Simulation summary

| Crystal | Symmetry | System | Theory | Calculated E_gap [eV] | lab value |
|---|---|---|---|---|---|
| Ba3SnI8 | P3m1 | - | HSE06@PBE | 2.27 | - |
| GeSiO4 | Cmmm | +0.8% biaxial strain in the (001) plane | PBEsol | 2.94 | - |
| Lu3Mn3Ga2Si | P-6 | -2% biaxial strain in the (0001) plane | PBEsol | 0.00 | - |
| AlGaO3 | R3c | - | PBE | 3.51 | AlGaO3 (alloy, R-3c): band gap 6.45 eV (film, XPS energy-loss onset) |
| BeZnO2 | P3m1 | -1% uniaxial strain along [1-100] | PBE | 2.12 | - |
| MgZn2Se3 | P3m1 | - | PBEsol | 1.31 | - |
| HfZrNbN3 | P3m1 | +3% uniaxial strain along [0001] | PBE | 0.00 | - |
| YSi2VO8 | I-4m2 | - | mBJ | 1.48 | - |
| PbSnSSe | Pm | -3% biaxial strain in the (001) plane, other dimensions held | GW (G0W0@PBE) | 0.37 | - |
| zinc-blende GaAs | F-43m | +1% uniaxial strain along [110] | LDA (VWN) | 0.00 | unstrained GaAs (zincblende, F-43m): band gap 1.42 eV (300 K, spectroscopic ellipsometry) |
| Sn2SSe | - | 2D sheet, +2.4% uniaxial strain along a shortest lattice vector | HSE06@PBE | 1.10 | - |
| Ga2AlAs3 | P3m1 | - | HSE06@PBE | 1.39 | - |
| Sc3In2AlN6 | P3m1 | - | B3LYP | 3.01 | - |
| SnMgO2 | - | 2D sheet | PBE | 2.21 | - |
| PbMgSSe | P-6m2 | - | PBEsol | 1.02 | - |
| Zn2ScAl3O8 | R-3m | on the lattice of Zn2GaAl3O8 | PBEsol | 3.85 | - |